Simulation summary

trigonal HgB2C8N8 [No. 164] (under 1 GPa pressure) was studied in HSE06+D3 (remark: doubtful), where its hole mass (harmonic mean over directions) equals 3.119 m_e.
Within PBEsol, Ba3ZnP2O [P4/mmm] (at 1.5 GPa) (remark: doubtful: the gap is so narrow that the bands may be inverted) is found to have a hole mass (harmonic mean over directions) of 0.268 m_e.
monoclinic Sr2CPNIBr [No. 6] was studied in PBEsol (remark: doubtful), where its hole mass (harmonic mean over directions) equals 1.376 m_e.
monoclinic LiNb13O33 [No. 12] was studied in r²SCAN, where its hole mass (harmonic mean over directions) equals 7.941 m_e.
Within r²SCAN, Cu3ClI2 [Imm2] is found to have a hole mass (harmonic mean over directions) of 0.610 m_e, a shear modulus (Hill average) of 14.84 GPa, a Young's modulus (Hill average) of 40.21 GPa, a Poisson's ratio (Hill average) of 0.355 and a longitudinal speed of sound in a polycrystal of 3.486 km/s.
Within rVV10, monoclinic BaSbTe2F [No. 14] is found to have a hole mass (harmonic mean over directions) of 1.504 m_e, a shear modulus (Hill average) of 11.51 GPa, a Young's modulus (Hill average) of 29.98 GPa and a Poisson's ratio (Hill average) of 0.303.
monoclinic Al2Hf2O7 [No. 12] was studied in r²SCAN, where its hole mass (harmonic mean over directions) equals 1.674 m_e.
trigonal SrBi2O6 [No. 162] (under 7.5 GPa pressure) was studied in PBEsol, where its hole mass (harmonic mean over directions) equals 3.104 m_e.
monoclinic Pb3CdSeTe3 [No. 8] ((001) biaxial strain, ε = +1%) was studied in PBEsol, where its hole mass (harmonic mean over directions) equals 0.195 m_e, its energy relative to the unstrained cell equals 1.489 meV/atom and its mean in-plane stress, positive in tension equals 0.800 GPa.
h-tungsten trioxide [No. 191] ((11-20) biaxial strain, ε = -1%) was studied in LDA (remark: doubtful), where its hole mass (harmonic mean over directions) equals 1.709 m_e.
orthorhombic Lu2Cu2SrPbS6 [No. 38] ([100] axis strained uniaxially by +1.5%) was studied in r2SCAN+SOC, where its hole mass (harmonic mean over directions) equals 1.249 m_e.
Within PBEsol, orthorhombic BaSe2Mo2O11 [No. 36] is found to have a hole mass (harmonic mean over directions) of 3.734 m_e.
Within vdW-DF-cx, monoclinic Rb2ScSbSe4 [No. 10] (remark: doubtful) is found to have a hole mass (harmonic mean over directions) of 0.482 m_e.
triclinic MnC18N5H16O4 [No. 2] was studied in r2SCAN+SOC (remark: doubtful), where its hole mass (harmonic mean over directions) equals 1.413 m_e.
orthorhombic In3BP2As2 [No. 35] was studied in r²SCAN, where its hole mass (harmonic mean over directions) equals 0.433 m_e.
trigonal ordered Cd0.5Zn0.5S0.75Se0.25 [No. 156] was studied in LDA, where its hole mass (harmonic mean over directions) equals 0.281 m_e.
Li2ZnBr2I2 [P1] (+2% uniaxial strain along [010]) was studied in SG4, where its hole mass (harmonic mean over directions) equals 1.086 m_e, its energy relative to the unstrained cell equals 0.315 meV/atom and its uniaxial stress, positive in tension equals 0.186 GPa.
cubic silicon nitride ([110] axis strained uniaxially by -1.6%) was studied in GFN1-xTB (tight binding), where its hole mass (harmonic mean over directions) equals 0.958 m_e, its energy relative to the unstrained cell equals 3.387 meV/atom and its uniaxial stress, positive in tension equals -7.582 GPa.
Within PBEsol+D3(BJ), LiBGeS4 [C2] (remark: doubtful) is found to have a hole mass (harmonic mean over directions) of 0.843 m_e.
monoclinic C18H14N2S4 [No. 14] ((100) biaxial strain, ε = -1%) was studied in HSE06+D3(BJ) (remark: doubtful), where its hole mass (harmonic mean over directions) equals 3.921 m_e.
orthorhombic Ba2ScBiPb2O9 [No. 65] (same cell size and shape as Ba2ScBiTi2O9) was studied in r²SCAN (remark: doubtful), where its hole mass (harmonic mean over directions) equals 0.840 m_e.
Within TM, tetragonal Sr2SiO4 (strontium orthosilicate) [No. 139] is found to have a hole mass (harmonic mean over directions) of 1.163 m_e.
Within HSE06+D3(BJ), monoclinic C6H4Br2O2Se [No. 7] (under 2 GPa pressure) (remark: doubtful) is found to have a hole mass (harmonic mean over directions) of 5.308 m_e.
orthorhombic NaSbO3 (sodium antimonate) [No. 63] (+2% uniaxial deformation along [010], cell otherwise fixed) was studied in LAK (remark: doubtful), where its hole mass (harmonic mean over directions) equals 1.502 m_e.
2H-tungsten disulfide [No. 194] ([11-20], [1-100] shear strain component = +2.4%) was studied in MVS, where its hole mass (harmonic mean over directions) equals 0.676 m_e. Measurements on WS2 (single layer, P63/mmc) find a hole mass of 0.4 m_e (monolayer, film, 110 K, ARPES).
orpiment (arsenic trisulfide) [No. 14] ([001] axis strained uniaxially by -1.2%) was studied in rev-vdW-DF2, where its hole mass (harmonic mean over directions) equals 0.761 m_e, its energy relative to the unstrained cell equals 0.940 meV/atom and its uniaxial stress, positive in tension equals -1.090 GPa.
trigonal Mo3S5Se [No. 156] was studied in GFN1-xTB (tight binding) (remark: doubtful: it relaxed to a cell whose proportions differ from the given one's by over 8%), where its hole mass (harmonic mean over directions) equals 1.037 m_e, its shear modulus (Hill average) equals 26.24 GPa, its Young's modulus (Hill average) equals 67.23 GPa, its elastic constant C11 equals 146.9 GPa and its elastic constant C12 equals 40.95 GPa.
tetragonal K3Na2AuO2Te [No. 115] ((001) biaxial strain, ε = +2%) was studied in r2SCAN+D4, where its hole mass (harmonic mean over directions) equals 1.622 m_e, its energy relative to the unstrained cell equals 3.626 meV/atom and its mean in-plane stress, positive in tension equals 1.051 GPa.
monoclinic InAl2AsSb2 [No. 8] was studied in OFR2, where its hole mass (harmonic mean over directions) equals 0.151 m_e.
Within WC, cubic KNbO3 (potassium niobate) [No. 221] (under 8 GPa pressure) (remark: doubtful) is found to have a hole mass (harmonic mean over directions) of 1.415 m_e.
chalcopyrite silver aluminum telluride was studied in r²SCAN, where its hole mass (harmonic mean over directions) equals 0.323 m_e.
InGaTeS5 [P1] was studied in r²SCAN (remark: doubtful), where its hole mass (harmonic mean over directions) equals 0.877 m_e.